{"compound": "strontium magnesium niobate", "space_group": "P-3m1, trigonal", "method": "DFT (PBE)", "second-order elastic constant C33 [GPa]": 248.1, "second-order elastic constant C44 [GPa]": 72.27, "ν (Hill average)": 0.259, "longitudinal sound velocity v_l (polycrystalline) [km/s]": 6.781, "v_t (polycrystal) [km/s]": 3.866, "θ_D from the mean sound velocity [K]": 541.8}
{"compound": "HfMgAs2", "space_group": "I-42d, tetragonal", "method": "DFT (PBE)", "second-order elastic constant C33 [GPa]": 63.55, "second-order elastic constant C44 [GPa]": 15.36, "ν (Hill average)": 0.392, "longitudinal sound velocity v_l (polycrystalline) [km/s]": 3.650, "v_t (polycrystal) [km/s]": 1.537, "θ_D from the mean sound velocity [K]": 170.5}
{"compound": "GaBAs2", "space_group": "P-4m2, tetragonal", "method": "r2SCAN meta-GGA", "second-order elastic constant C33 [GPa]": 193.4, "second-order elastic constant C44 [GPa]": 86.08, "ν (Hill average)": 0.204, "calculated Vickers hardness (empirical relation) [GPa]": 11.07, "longitudinal sound velocity v_l (polycrystalline) [km/s]": 6.088, "v_t (polycrystal) [km/s]": 3.712}
{"compound": "PbGe3", "space_group": "P3m1, trigonal", "method": "DFT-LDA", "second-order elastic constant C33 [GPa]": 120.7, "second-order elastic constant C44 [GPa]": 30.15}
{"compound": "germania", "space_group": "R32, rhombohedral", "lab value": "GeO2 (amorphous): Poisson's ratio = 0.209 (298 K), Debye temperature = 309 K (low-temperature limit); GeO2 (rutile, P42/mnm): longitudinal speed of sound = 8.56 km/s (298 K), transverse speed of sound = 4.902 km/s (293 K, Hill average of single-crystal elastic constants, ultrasonic pulse)", "method": "DFT-LDA", "second-order elastic constant C33 [GPa]": 165.4, "second-order elastic constant C44 [GPa]": 28.23, "ν (Hill average)": 0.310, "longitudinal sound velocity v_l (polycrystalline) [km/s]": 4.878, "v_t (polycrystal) [km/s]": 2.559, "θ_D from the mean sound velocity [K]": 325.2}
{"compound": "aluminum nitride", "lab value": "C33 = 395 GPa (hexagonal, single crystal, 298 K), C44 = 125 GPa (wurtzite, 298 K), Poisson's ratio = 0.26, Knoop hardness = 12 GPa (295 K), longitudinal speed of sound = 10.79 km/s (ceramic, average over several tests, plate impact tests), transverse speed of sound = 6333 m/s, or 6.333 km/s (wurtzite)", "method": "DFT (PBEsol)", "second-order elastic constant C33 [GPa]": 357.4, "second-order elastic constant C44 [GPa]": 110.8, "ν (Hill average)": 0.253, "calculated Vickers hardness (empirical relation) [GPa]": 18.01, "longitudinal sound velocity v_l (polycrystalline) [km/s]": 10.54, "v_t (polycrystal) [km/s]": 6.059}
{"compound": "silver gallium oxide", "space_group": "R-3m, rhombohedral", "system": "at the lattice parameters of AgInO2", "method": "r2SCAN meta-GGA", "second-order elastic constant C33 [GPa]": 223.7, "second-order elastic constant C44 [GPa]": 26.19, "ν (Hill average)": 0.371}
{"compound": "NbMoS4", "space_group": "P-6m2, hexagonal", "method": "DFT-LDA", "second-order elastic constant C33 [GPa]": 74.20, "second-order elastic constant C44 [GPa]": 15.69, "ν (Hill average)": 0.252}
{"compound": "strontium peroxide", "space_group": "I4/mmm, tetragonal", "system": "at 4 GPa", "method": "DFT (PBEsol)", "second-order elastic constant C33 [GPa]": 182.3, "second-order elastic constant C44 [GPa]": 32.02, "ν (Hill average)": 0.293, "longitudinal sound velocity v_l (polycrystalline) [km/s]": 5.860, "v_t (polycrystal) [km/s]": 3.172, "θ_D from the mean sound velocity [K]": 447.0}
{"compound": "LiSbTe2", "space_group": "R-3m", "method": "PBE+D3", "second-order elastic constant C33 [GPa]": 58.35, "second-order elastic constant C44 [GPa]": 21.66, "ν (Hill average)": 0.244, "longitudinal sound velocity v_l (polycrystalline) [km/s]": 3.477, "v_t (polycrystal) [km/s]": 2.023, "θ_D from the mean sound velocity [K]": 219.6}
{"compound": "Hg2STe", "space_group": "R3m", "method": "DFT (PBEsol)", "second-order elastic constant C33 [GPa]": 80.61, "second-order elastic constant C44 [GPa]": 11.21, "ν (Hill average)": 0.374, "longitudinal sound velocity v_l (polycrystalline) [km/s]": 2.906, "v_t (polycrystal) [km/s]": 1.305, "θ_D from the mean sound velocity [K]": 141.1}
{"compound": "3R-WS2", "space_group": "R3m", "method": "GFN1-xTB (tight binding)", "remark": "doubtful: it relaxed to a cell whose proportions differ from the given one's by over 8%", "second-order elastic constant C33 [GPa]": 75.85, "second-order elastic constant C44 [GPa]": 14.44}